First-principles data

| Formula | Symmetry | Case | Theory | Remark | Result | experiment |
|---|---|---|---|---|---|---|
| Co | Fm-3m | - | r²SCAN | - | average volume per atom 10.9 Å^3/atom | volume 11.13 Å³/atom (291 K, diffraction) |
| Bi3Sb | Pm | - | GGA-PBEsol | doubtful | Voigt–Reuss–Hill shear modulus 14.14 GPa; aggregate Young's modulus Y (VRH) 37.80 GPa; Poisson's ratio (Hill) 0.337; speed of sound (longitudinal, polycrystalline) 2.488 km s⁻¹; polycrystalline shear wave velocity 1.234 km s⁻¹; Debye temperature from elastic constants 128.0 K | - |
| Ag3CdNiSe4 | P-43m | +1% [001] uniaxial strain, lateral dimensions fixed | GGA-PBE | - | average DOS within approximately ±0.2 eV of the Fermi level 0.704 states/eV per atom; degree of spin polarisation around EF 7.76 %; largest atomic spin magnetic moment 0.675 Bohr magnetons; energy relative to the unstrained structure 0.274 meV/atom; uniaxial stress (+ tensile, − compressive) 0.469 GPa | - |
| Co2Pd2Mn | R3m | +2.4% isotropic strain within the (0001) plane | LAK | - | average DOS within approximately ±0.2 eV of the Fermi level 0.563 states/eV per atom; degree of spin polarisation around EF -54.86 %; largest atomic spin magnetic moment 3.783 Bohr magnetons | - |
| TaNbS2Se2 | P-6m2 | - | PBE+D3(BJ) | - | calculated density 6.854 g/cm3; average nearest-neighbor distance ⟨dNN⟩ 2.532 Å; a 3.363 Å; cell parameter along the c axis 12.27 Å; mean Nb-site bond distance (CN = 6) 2.479 Å | - |
| Pb4Ga | I4/mmm | - | GGA-PBE | - | elastic stiffness c44 13.84 GPa | - |
| CoAl3 | Pm-3m | - | DFT-LDA | without LO-TO splitting | ω_max(Γ) 422 1/cm | - |
| Nb2CoFeS2 | Pm | fixed Nb2CoAlS2 cell | GGA-PBE | - | average nearest-neighbor distance ⟨dNN⟩ 2.373 Å; mean Fe-site bond distance (CN = 7) 2.586 Å | - |
| MoZrN2 | P-6m2 | fixed HfZrN2 cell | GGA-PBE | - | average DOS within approximately ±0.2 eV of the Fermi level 0.690 states/eV per atom | - |
| VPt2Se4Te2 | P-3m1 | - | PBE+D3(BJ) | - | net spin moment 0.16 Bohr magnetons per atom | - |
| sodium lithium sulfate (NaLiSO4) | P63 | - | MACE-MPA-0 (machine-learned potential) | - | formation energy per atom -1.99 eV per atom | - |
| In2NAs | R3m | +1.5% isotropic strain within the (11-20) plane | optB88-vdW | - | average DOS within approximately ±0.2 eV of the Fermi level 0.214 states/eV per atom | - |